Calculations on Ti5Al2C3 MAX phase (+1% uniaxial deformation along [0001], cell otherwise fixed) with PET-MAD-S 1.6 (machine-learned potential) yield an energy relative to the unstrained cell of 1.185 meV/atom and a uniaxial stress, positive in tension of 2.865 GPa. With PET-OMat-S (machine-learned potential), we obtain for ordered Ta0.5Nb0.5C (P-6, #174) a volume of 12.3 Å³ per atom. With PBEsol, we obtain for ordered Ga0.5Al0.5As0.5Sb0.5 (R3m, #160) a lowest optical phonon at the zone centre (negative if imaginary) of 53.03 cm⁻¹. Calculations on Ba3ZnP2Se (P4/mmm) with HSE06@PBE yield a computed band gap of 0.96 eV. Calculations on MoIr (R-3m, #166) with r²SCAN+rVV10 yield a density of states within about 0.2 eV of the Fermi level of 0.745 states/eV per atom and a mean Fermi velocity of 6.671 10⁵ m/s. Calculations on PbSn4Te5 (I4/mmm) (+2% biaxial strain in the (100) plane) with r2SCAN yield a volume of 33.8 Å³ per atom. With MACE-MPA-0 (machine-learned potential), we obtain for GeTeS4 (Cmmm) (remark: without LO-TO splitting) a top optical phonon of 284 cm⁻¹. Calculations on MnFe3 (P4/mmm) with PBEsol yield an energy of formation of 0.04 eV per atom. Calculations on Sr2TiPbO6 (P4/mmm, #123) with SevenNet-0 (machine-learned potential) (remark: without LO-TO splitting) yield a top optical phonon of 723 cm⁻¹. With vdW-DF-cx, we obtain for ordered W0.75Mo0.25S2 (Imm2, #44) (+2% strain applied along the [100] axis) (remark: doubtful) a mean electron mass of 0.60 electron masses. When Hf2Pd (I4/mmm) is measured, the volume is 19.48 Å³/atom (diffraction). Calculations on Hf2Pd (I4/mmm, #139) with PBEsol yield a volume of 18.7 Å³ per atom. Calculations on ordered WS0.5Se1.5 (P3m1, #156) (-0.75% strain applied along the [1-100] axis) with LDA yield a computed smallest direct gap of 1.264 eV. With non-SCC DFTB (tight binding), we obtain for orthorhombic tridymite (silicon dioxide) (C222_1, #20) (biaxial ε_∥ = -2%, (001) plane) a lowest optical phonon at the zone centre (negative if imaginary) of 59.82 cm⁻¹. Calculations on Na2PdAgF6 (Fm-3m) with PET-MAD-S 1.6 (machine-learned potential) yield an energy of formation of -1.93 eV per atom. Calculations on Sn2SSe3 (C2/m) with SevenNet-0+D3(BJ) (machine-learned potential) yield a bulk modulus of 37 GPa. With MACE-MPA-0 (machine-learned potential), we obtain for Al3Ta2N3O4 (I-4m2) an energy of formation of -1.51 eV per atom. Calculations on MgZnNF (P-6m2, #187) with SevenNet-0 (machine-learned potential) yield an elastic constant C44 of 47.48 GPa. Calculations on ilmenite-type manganese metastannate (6 GPa) with PBEsol yield a change in volume of -3.565 %. Calculations on ordered Sb1.5P0.5As2Ga (R3m, #160) with PET-OMat-S (machine-learned potential) (remark: doubtful: the cells may differ in a second way, such as a distortion that only some of them made, so their differences needn't come from the stated change) yield a lowest optical phonon at the zone centre (negative if imaginary) of 23.41 cm⁻¹. With PBE, we obtain for a sheet of Ge2PtS3Se3 (biaxial in-plane strain ε = +2%) (remark: doubtful) an ionization potential of 5.72 eV. Calculations on ordered Sn0.75Si0.25O2 (Cmmm, #65) with PBE+D3(BJ) yield a mean electron mass of 0.18 electron masses. Experimentally, MoSSe (P3m1) has a highest zone-centre phonon of 442 cm⁻¹ (film, 1 layer, 10 K, Raman). Calculations on MoSSe (P-3m1, #164) (-4.5% biaxial strain in (0001), no Poisson relaxation) with GFN1-xTB (tight binding) (remark: doubtful: it relaxed to a cell whose proportions differ from the given one's by over 8%; without LO-TO splitting) yield a top optical phonon of 388 cm⁻¹. With PBE, we obtain for Si2Bi2O (I4/mmm, #139) (3 GPa) a density of states within about 0.2 eV of the Fermi level of 0.360 states/eV per atom. With r2SCAN, we obtain for Ti4NbN5 (I4/m) a density of states within about 0.2 eV of the Fermi level of 0.363 states/eV per atom. Calculations on ordered ZnSe0.2Te0.8 (Imm2, #44) (biaxial ε_∥ = +0.75%, (001) plane) with r2SCAN yield an energy relative to the unstrained cell of 0.636 meV/atom and a mean in-plane stress, positive in tension of 0.527 GPa. Calculations on Zr2CSn MAX phase (P6_3/mmc, #194) (biaxial ε_∥ = +1.5%, (0001) plane) with r2SCAN yield a volume of 18.5 Å³ per atom. Calculations on TiCoAl2 (I4/mmm, #139) with LDA yield a computed band gap of 0.00 eV. With PBEsol, we obtain for Nb4CN3 (Pm-3m, #221) a volume of 10.6 Å³ per atom. With r2SCAN, we obtain for Sn2Si4C5Ge (P3m1) (remark: doubtful: it includes the strain energy of another functional's geometry) an energy of formation of 0.15 eV per atom. With PBEsol, we obtain for Cu6AlGe (Pmm2, #25) a density of states within about 0.2 eV of the Fermi level of 0.278 states/eV per atom. As measured, unstrained W0.5Mo0.5Se2 (alloy, P63/mmc) has a smallest direct gap of 1.56 eV (optical absorption at room temperature). Calculations on ordered W0.5Mo0.5Se2 (P-6m2, #187) (+2% biaxial strain in (0001), no Poisson relaxation) with HSE06@PBE (remark: doubtful: the k-points may have missed a band edge, or a crossing of bands) yield a computed smallest direct gap of 1.722 eV. Measurements on Cu (Fm-3m) find a volume of 11.58 Å³/atom (diffraction). With PBE, we obtain for copper (Cu) a volume of 12.1 Å³ per atom.